Computed values

With rVV10, we obtain for AuAl6Si2 [P-62m] an atomic volume of 17.2 A^3/atom. Calculations on MgNi2Ga [No. 194] with PET-OMat-S (machine-learned potential) yield an atomic volume of 14.2 A^3/atom. Calculations on MnCo [No. 51] (external pressure of 4 GPa) with HSE06 hybrid DFT yield a calculated E_gap of 0.00 eV. With HSE06 hybrid DFT, we obtain for In3BN2As2 [No. 8] a density of states within about 0.2 eV of the Fermi energy of 0.051 states/eV per atom. Calculations on In2Ga5AlP8 [P3m1] with HSE06 hybrid DFT yield an effective mass of electrons of 0.20 mₑ. Calculations on Ba2SeTe [No. 166] (keeping the Pb2SeTe lattice) with DFT-LDA yield a calculated direct gap E_g,dir of 1.078 eV. With HSE06 hybrid DFT, we obtain for Au3Cu2 [Immm] a calculated E_gap of 0.00 eV. Calculations on Cu2Ga2SO3 [Cm] with DFT-LDA yield a heat of formation of -1.16 eV per atom. With HSE06 hybrid DFT, we obtain for TiNb2CN2 [No. 164] a B_0 of 320 GPa. With r2SCAN meta-GGA, we obtain for GeSi7 [P-4m2] an atomic volume of 20.4 A^3/atom. With r2SCAN meta-GGA, we obtain for V3CuAg [No. 63] a density of states within about 0.4 eV of the Fermi energy of 0.775 states/eV per atom, a frequency of the highest optical mode at Γ in the computed cell of 308.3 cm⁻¹ and an energy of mixing ΔE_mix (reference states: V3Ag2 and V3Cu2, both in space group I4/mmm) of 53.91 meV per atom. Measurements on ZnO2 (Pa-3) find a band gap of 4.6 eV (nanostructure, optical absorption). With TASK, we obtain for ZnO2 [Pa-3] (-3% biaxial strain in the (001) plane) a calculated E_gap of 3.32 eV. Calculations on ZrSiC2 [No. 8] with r2SCAN-L yield an effective mass of electrons of 0.53 mₑ. With r2SCAN+rVV10, we obtain for Zr2CO [No. 166] (external pressure of 6 GPa) a bulk resistivity × MFP, basal plane of 9.000 10⁻¹⁶ Ω m² and a bulk resistivity × MFP, c direction of 25.67 10⁻¹⁶ Ω m². Calculations on Sn3Si7 [I-4m2] (+3% uniaxial strain along [110], other dimensions held) with SevenNet-l3i5 (machine-learned potential) (remark: without LO-TO splitting) yield a maximum zone-center phonon frequency (no LO-TO splitting) of 415 cm⁻¹. Calculations on FePtNi2B2 [No. 42] with r2SCAN+rVV10 yield a density of states within about 0.4 eV of the Fermi energy of 0.635 states/eV per atom, a spin polarization near the Fermi level of -29.12 % and a highest spin magnetic moment among all atomic sites of 2.670 μB.